Computed values

(001) Gd2SCl4 surface (C2/c, no. 15), d_slab = 3.4 Å / DFT-PBEsol / maximum spin magnetic moment on a single atom 6.883 μ_B
UPTe (I4/mmm) / HSEsol / maximum spin magnetic moment on a single atom 1.933 μ_B [observed: ordered moment 1.44 μB (for U, 4.2 K, neutron powder diffraction)]
TbOCl (terbium oxide chloride) (P4/nmm, no. 129) / DFT-PBEsol / maximum spin magnetic moment on a single atom 5.806 μ_B
(11-20) RbLiRhF6 surface (P312, no. 149), d_slab = 7.9 Å / DFT-PBEsol / maximum spin magnetic moment on a single atom 0.632 μ_B